Calculated properties

compound & space group & system & method & remark & result & experimental value \\
\hline
Nd2Ti2O7 & Fd-3m & - & r2SCAN & - & ΔH$_f$ -3.57 eV atom⁻¹ & - \\
cubic NbHf$_7$N$_8$ & #225 & V$_\text{N}^{0}$ defect, nitrogen-rich environment & r2SCAN & - & E$_{form}$ 3.18 eV & - \\
(102)-oriented tetragonal Zn$_2$CdMgO$_4$ surface & #121 & - & r2SCAN & - & surface energy per unit area 1.14 J m⁻² & - \\
tetragonal SnBeCu$_2$Te$_4$ & #82 & - & HSE06 & - & calculated minimum direct band gap 0.96 eV; calculated E$_g$ (with SOC) 0.51 eV & - \\
orthorhombic Sc$_2$Te$_3$ & #70 & Ni$_\text{i}$ defect & the study of a defect (r2SCAN+rVV10, against HSE06's band edges) & - & ΔE$_f$ of the defect at midgap under optimal growth conditions for its formation 0.22 eV; midgap interstitial formation energy E$_{form}$ relative to the elemental phase 0.22 eV & - \\
monoclinic AgBO$_2$ & #9 & Be$_\text{B}$ defect & the study of a defect (r2SCAN, against HSE06's band edges) & - & ΔE$_f$ of the defect at midgap under optimal growth conditions for its formation 0.04 eV; defect formation energy at mid-gap on the lowest-energy site under the most favorable growth conditions 0.04 eV & - \\
hexagonal Tc$_3$Th$_5$ & #193 & - & r2SCAN+rVV10 & - & average volume per atom 24.8 Å3/atom & - \\
trigonal Sb$_3$TeI$_4$Cl$_3$ & #156 & - & r2SCAN & - & ε$_{elec}$ from r2SCAN 6.87 & - \\
(116)-oriented tetragonal Ir$_5$Ru$_3$ surface & #119 & - & r2SCAN & - & work function φ 5.15 eV & - \\
cubic Cd$_3$MgTe$_4$ & #215 & - & r2SCAN+rVV10 & - & ρ$_{calc}$ 5.28 g cm⁻³; energy above the lowest-energy combination of other phases 2 meV per atom; E$_{coh}$ 2.62 eV atom⁻¹ & - \\
sphalerite (ZnS) & - & (110) facet & band alignment in G0W0 (on r2SCAN's bands) & - & G0W0 ionization potential 7.31 eV; G0W0 electron affinity 3.54 eV; hole barrier height Φ$_h$ from rutile-phase TiO$_2$ (G0W0) -0.86 eV; G_0W_0 min(CBO, VBO) vs. rutile TiO$_2$ -0.86 eV; G₀W₀ CBM of the lowest-energy facet referenced to the CBM of rutile TiO$_2$ 1.25 eV & ionisation energy = 7.5 eV ((110) face, photoemission), electron affinity = 3.8 eV ((110) face, photoemission ionisation energy minus band gap) \\
orthorhombic Y$_5$Si$_6$ & #65 & - & r2SCAN & - & average volume per atom 21.0 Å3/atom & - \\
cubic BeZn$_3$Te$_4$ & #215 & - & r2SCAN & - & bulk modulus 52 GPa & - \\
YZrN2 & R-3m & (10-14) surface & r2SCAN & on (10−14), O next to Zr, H to N & r2SCAN dissociative adsorption energy of H$_2$O (adjacent fragments) -1.14 eV & - \\
monoclinic TaInSr$_2$O$_6$ & #14 & - & r2SCAN, quasi-harmonic to first order & - & direction-averaged linear expansion coefficient α$_L$(300 K) computed with the r2SCAN functional 8.0 ppm/K; linear thermal expansivity α averaged from 300 K to 1000 K using the r2SCAN meta-GGA 9.2 ppm/K; average Grüneisen parameter at room temperature (r2SCAN) 1.52; r2SCAN thermal pressure coefficient at room temperature 3.81 MPa/K & - \\
(310)-oriented tetragonal Zr$_3$Si$_2$ surface & #127 & - & r2SCAN & - & work function φ 3.78 eV & - \\
(212)-oriented orthorhombic CuMg$_3$Ca surface & #62 & - & r2SCAN & - & surface energy per unit area 0.77 J m⁻² & - \\
tetragonal V$_3$LaSr$_3$O$_{10}$ & #123 & - & r2SCAN & the magnetic order is undecided & magnetic moment 0.01 μ_B/atom & - \\
Pd2Si & P-62m & (11-21) surface & r2SCAN & - & energy of adsorption of CO (r²SCAN meta-GGA) -1.447 eV & - \\
trigonal Cd$_5$Te$_4$Se & #156 & - & r2SCAN & - & ΔH$_f$ -0.59 eV atom⁻¹ & - \\
VW3 & Fm-3m & (221) surface & r2SCAN & - & surface energy per unit area 3.71 J m⁻² & - \\
SrGd2O4 & Pnma & interstitial Ni & r2SCAN & - & Ni binding energy (one added atom) -3.15 eV; excess volume of the cell with one added Ni atom over the pristine cell 20.0 Å³; change in the cell's net magnetic moment due to a single nickel interstitial 0.00 μB & - \\
(010)-oriented monoclinic Ir$_8$SbAs$_{23}$ surface & #6 & - & r2SCAN & may be polar & surface energy per unit area 1.19 J m⁻² & - \\
monoclinic Bi$_2$Ca$_3$Ge$_3$O$_{12}$ & #11 & - & HSE06 & - & ΔH$_f$ -2.05 eV atom⁻¹ & - \\